Within PBEsol, SiGe in P63/mmc is found to have a bulk modulus of 84 GPa. BaPbO3 in Imma (-1.5% uniaxial strain along [100]) was studied in HSE06@PBE, where its calculated band gap equals 0.5 eV. IrRhAl2 in P4/mmm was studied in LDA, where its density of states within about 0.2 eV of the Fermi level equals 0.291 states/eV per atom and its mean Fermi velocity equals 4.596 10⁵ m/s. Within PET-OMat-S (machine-learned potential), cubic copper chromite is found to have a volume of 11 Å³ per atom. In the lab, CuCr2O4 (I41/amd) shows a volume of 10.10 Å³/atom (293 K, diffraction). CsCl-type cesium bromide (external pressure of 3 GPa) was studied in LDA, where its electron effective mass equals 0.39 electron masses. Within HSE06@PBE, silica (SiO2) in P6_222, #180 is found to have a calculated band gap of 7.5 eV. Measurements on SiO2 (phase not stated) find a band gap of 9.0 eV (indirect). 3C-silicon carbide (biaxial ε_∥ = +2%, (111) plane) was studied in PBEsol, where its volume equals 11 Å³ per atom. As measured, unstrained SiC (F-43m) has a volume of 10.35 Å³/atom (diffraction). Hf1 O8 Si3 in Fmm2, #42 was studied in PBE, where its volume equals 21 Å³ per atom. Within MACE-MPA-0 (machine-learned potential), the Co-Ag compound CoAg in Fdd2, #43 is found to have a formation energy of 0.4 eV per atom. the europium manganese iron boride EuMn6Fe6B6 in R-3m, #166 was studied in PBE+U, where its largest spin moment on one atom equals 6.660 μB. ordered TiTa0.5Nb0.5Al6 in Pmmm, #47 (+2% uniaxial deformation along [100]) was studied in SevenNet-l3i5 (machine-learned potential), where its volume equals 16 Å³ per atom. Ti4Cr3N7 in C2/m (on the lattice of Zr4Cr3N7) was studied in HSE03 (remark: doubtful: a reported test of magnetic order or of stability may not show what is said of it), where its magnetic moment equals 0.5 μB per atom.